B2PTa5 (Fmmm, orthorhombic), tin substitutional on tantalum (4-fold site), 1 of 20 replaced | DFT (r2SCAN) | density of electronic states g(E) within roughly 0.4 eV on either side of the Fermi level: 0.304 states/eV per atom
ordered HfS0.5Te1.5 (C2/m, monoclinic), sheet, 3-layer stack | DFT (LDA) | density of electronic states g(E) within roughly 0.2 eV on either side of the Fermi level: 0.205 states/eV per atom
Ca2Au2Zn (P4/mbm), (100) surface, 7.3 Å film | DFT (PBEsol) (remark: doubtful) | density of electronic states g(E) within roughly 0.2 eV on either side of the Fermi level: 0.645 states/eV per atom
β′-molybdenum(VI) oxide | DFT (PBEsol) | cell length a: 7.253 Å | b-axis length: 7.649 Å | cell length c: 10.67 Å | β angle of the conventional unit cell: 132.6 degrees; vs measured: a = 7.425 Å (neutron powder diffraction, on the paper's own axes)
ordered Ba0.5Ca0.5Te2 (P4/nbm, tetragonal), scandium substitutional on calcium, 1 of 8 replaced | PET-OMat-S+D3(BJ) (machine-learned potential) | energy of substitution: 0.57 eV
TaWO4 (Pmn21), (100) surface, 4.1 Å film | hybrid DFT (HSE06) | calculated band-gap energy: 0.00 eV
IrO6Ru2, (0001) film, slab thickness ca. 8 Å, Miller indices {111} referred to the underlying cubic lattice | DFT (PBEsol) | cell length a: 3.426 Å | average nearest-neighbor distance ⟨dNN⟩: 2.075 Å | vertical distance between the top and bottom atoms: 6.866 Å
AsCaClZn, sheet | hybrid DFT (HSE06) | IP: 5.28 eV
Ba3Mg4Zn4 (I-42m, tetragonal) | hybrid DFT (HSE06) | density of electronic states g(E) within roughly 0.4 eV on either side of the Fermi level: 0.725 states/eV per atom
TaW5 (1 1 0) surface (C2/m, monoclinic), thickness t = 12.0 Å | r²SCAN+SOC (remark: doubtful: it includes the strain energy of another functional's geometry) | surface energy σ: 4.02 J/m2
Al3Sr2Zn (0 1 0) surface (Cm, monoclinic), thickness t = 7.0 Å | hybrid DFT (HSE06) | density of electronic states g(E) within roughly 0.2 eV on either side of the Fermi level: 0.550 states/eV per atom
FNbO3Rb2 (I4mm, tetragonal) | r²SCAN+D3(BJ) | calculated band-gap energy: 2.08 eV